{"compound": "thorium oxide sulfide (ThOS)", "space_group": "P4/nmm", "method": "PBEsol", "calculated density [g/cm^3]": 8.965, "average nearest-neighbour interatomic distance [Å]": 2.565, "unit-cell parameter a [Å]": 3.936, "cell length c [Å]": 6.696, "mean S-site bond distance (CN = 13) [Å]": 3.133, "experiment": "density = 8.78 g/cm³ (PbFCl type, X-ray density), a = 3.95, c = 6.74 Å"}
{"compound": "HInO", "space_group": "Fddd", "method": "BLYP", "volume per atom [Å³ per atom]": 13.0}
{"compound": "gray tin (elemental tin)", "method": "r2SCAN", "volume per atom [Å³ per atom]": 35.4, "experiment": "volume = 34.19 Å³/atom (diffraction)"}
{"compound": "CaSSrTe", "space_group": "R3m", "method": "PBE", "wavenumber of the lowest-lying optical phonon at the Brillouin zone centre (negative if imaginary) [cm^-1]": 99.47}
{"compound": "monoclinic caustic soda", "method": "PBE", "volume per atom [Å³ per atom]": 11.2, "experiment": "volume = 10.98 Å³/atom (diffraction)"}
{"compound": "GaIn₃N₄", "space_group": "P4̄3m", "method": "r2SCAN", "wavenumber of the lowest-lying optical phonon at the Brillouin zone centre (negative if imaginary) [cm^-1]": 117.5}
{"compound": "Br₂H₄MnO₂", "space_group": "C2/m", "method": "HSE06", "remark": "not the ground state", "calculated band-gap energy [eV]": 4.50}
{"compound": "stannite copper zinc tin selenide", "system": "-0.8% isotropic strain within the (001) plane", "method": "SevenNet-0 (machine-learned potential)", "elastic strain energy [meV atom⁻¹]": 0.483, "average in-plane stress (tensile positive) [GPa]": -0.412}